Simulation summary

Pt$_{5}$AgSi [P4/mmm]; r2SCAN; E$_{form}$ -0.3 eV atom⁻¹
Sc$_{5}$AgSe$_{8}$ [F$\bar{4}$3m]; B1WC; calculated VBM–CBM gap 2.1 eV
lanthanum orthovanadate [I4$_{1}$/a], at a pressure of 1.5 GPa; r²SCAN+D3(BJ)-ATM; cell volume per atom 13 A^3/atom [experimental value: LaVO4 (P21/c) at ambient pressure: volume = 13.91 Å³/atom (diffraction)]
CaZr$_{2}$Ir$_{2}$ [I4/mmm]; HSE06 (remark: without LO-TO splitting); maximum zone-center phonon frequency (no LO-TO splitting) 240 1/cm
SnGe3Si6 [I-4m2], -3% uniaxial strain along [110]; GFN1-xTB (tight binding); strain-induced change in total energy 4.824 meV per atom; uniaxial stress σ (positive in tension) -2.116 GPa
alpha-AuO$_{2}$F$_{6}$, at a pressure of 3 GPa; r²SCAN+D3(BJ); magnetic moment 0.1 Bohr magnetons per atom
CaY2SnO6 [R3], +4.5% biaxial strain in the (10-10) plane, other dimensions held; r2SCAN; strain-induced change in total energy 48.24 meV per atom; half-trace of the in-plane stress tensor (compression negative) 11.25 GPa
Ge3C [R-3m], +1.6% biaxial strain in the (0001) plane; LDA; cell volume per atom 17 A^3/atom
Ni$_{4}$SnSiO$_{8}$ [F$\bar{4}$3m], at a pressure of 8 GPa; PBEsol+SOC; calculated VBM–CBM gap 0.5 eV
delafossite PdCoO$_{2}$ [R$\bar{3}$m], uniaxially strained by +1.5% along [1$\bar{1}$00], zero transverse strain; mTASK; average DOS within approximately ±0.2 eV of the Fermi level 0.115 states/eV per atom
tetragonal Cs3KAuCl3 [P4/mmm]; r2SCAN; calculated VBM–CBM gap 3.4 eV
B1 aluminium nitride, (001) in-plane biaxial strain of -1.2%; PET-OMat-S (machine-learned potential); isotropic average of the lattice thermal conductivity tensor at 300 K 63.18 W m⁻¹ K⁻¹; κ$_{ph}$(300 K) perpendicular to the c axis 65.00 W m⁻¹ K⁻¹; lattice contribution to the c-axis thermal conductivity at 300 K 59.54 W m⁻¹ K⁻¹; average lattice thermal conductivity of the isotopically pure crystal at 300 K 63.23 W m⁻¹ K⁻¹ [experimental value: unstrained AlN (P63mc): thermal conductivity = 170 W/(m K) (packaging material), thermal conductivity = 180 W/(m K) (substrate ceramic); unstrained AlN (wurtzite, P63mc): thermal conductivity = 180 W/(m K) (ceramic)]
Cu$_{3}$Sn [P6$_{3}$/mmc], (0001) in-plane biaxial strain of +1%; LDA; cell volume per atom 14 A^3/atom [experimental value: unstrained Cu3Sn (Cmcm): volume = 14.28 Å³/atom (293 K, diffraction)]
PbSi$_{7}$C$_{2}$Ge$_{6}$ [Imm2]; SG4; cell volume per atom 18 A^3/atom
galena (lead sulphide) [Fm$\bar{3}$m], +0.5% uniaxial strain parallel to [110]; r2SCAN (remark: without LO-TO splitting); maximum zone-center phonon frequency (no LO-TO splitting) 43 1/cm [experimental value: unstrained PbS (Fm-3m): highest zone-centre phonon = 65 cm⁻¹ (at 300 K)]
Ru$_{3}$PtAl$_{4}$ [Pmmm]; PBEsol (remark: without LO-TO splitting); maximum zone-center phonon frequency (no LO-TO splitting) 354 1/cm